Crystal & Space group & Case & Functional & Remark & Result & lab value \\
\hline
parkerite-type Ni$_3$Bi$_2$Se$_2$ & - & aluminum dopant on a nickel site ($\mathrm{Al_{Ni}}$) (site 1 of 3), 1 in 12 & AM05 & - & electronic density of states near the Fermi level (within about 0.4 eV) 0.419 states/eV per atom & - \\
Fe1 Ni6 & R$\bar{3}$ & - & EAM (force field) & - & elastic tensor component C$_{44}$ 86.48 GPa; ν$_{VRH}$ 0.291; polycrystalline longitudinal sound velocity 6.115 km s⁻¹; shear sound speed (polycrystalline) 3.321 km s⁻¹; elastic-constant Debye temperature T$_D$ 501.4 K & - \\
W2V2S2Te5Se & Cm & - & SG4 & - & electronic density of states near the Fermi level (within about 0.4 eV) 0.552 states/eV per atom & - \\
Ga9 Mg2 Zn1 & P4/mmm & tin dopant on a gallium site ($\mathrm{Sn_{Ga}}$) (site 3 of 4), 1 in 18 & DFT (r2SCAN) & - & electronic density of states near the Fermi level (within about 0.4 eV) 0.322 states/eV per atom & - \\
ordered Ga$_{0.25}$Al$_{0.75}$P$_{0.5}$As$_{0.5}$ & Amm2 & neutral arsenic vacancy ($\mathrm{V_{As}}$), 32-atom cell, from the pure elements & WC & doubtful: it includes the strain energy of another functional's geometry & energy of formation 3.58 eV & - \\
orthorhombic RuB$_2$ & - & - & hybrid DFT (HSE06) & - & volume per atom 8.8 Å³/atom & volume 8.97 Å³/atom (diffraction) \\
Rh3 W2 Zn1 & P4/mmm & - & DFT (PBEsol) & - & volume per atom 14.0 Å³/atom & - \\
Cs2 O4 Rb1 Tc1 & I$\bar{4}$2m & - & DFT (PBEsol) & - & E$_f$ -1.60 eV per atom & - \\
(11$\bar{2}$0) K1 Li1 S1 surface & P6$_3$/mmc & 8.3 Å film & BEEF-vdW & - & surface energy per unit area 0.51 J m-2 & - \\
Al1 C2 W1 & P3m1 & silicon dopant on a carbon site ($\mathrm{Si_{C}}$) (next to 1 Al and 3 W), 1 in 18 & r2SCAN+rVV10 & - & electronic density of states near the Fermi level (within about 0.4 eV) 0.295 states/eV per atom & - \\
Ta4NbW & P4/mmm & (110) surface, 9.2 Å film & HISS+SOC & doubtful & electronic density of states near the Fermi level (within about 0.2 eV) 0.725 states/eV per atom & - \\
Ag1 Au1 Ca1 Pd1 & I$\bar{4}$m2 & - & r2SCAN+D3(BJ)+SOC & doubtful: it includes the strain energy of another functional's geometry & E$_f$ -0.49 eV per atom & - \\
(010) Co1 Fe2 Ni3 surface & Cmmm & 10.4 Å film & WC & doubtful & spin polarization near E$_F$ -72.46 % & - \\
(11$\bar{2}$0) As1 B3 P2 surface & P3m1 & 4.9 Å film & SCAN+rVV10 & doubtful: it includes the strain energy of another functional's geometry & surface energy per unit area 2.10 J m-2 & - \\
Ag10 Au1 Pt1 & Cm & - & r2SCAN-L & - & electronic density of states near the Fermi level (within about 0.4 eV) 0.280 states/eV per atom & - \\
Al1 As3 In5 P3 & P1 & - & r2SCAN+rVV10 & - & computed widest DOS gap near the Fermi level E$_F$ 0.906 eV; computed energy gap between occupied and unoccupied states 0.906 eV & - \\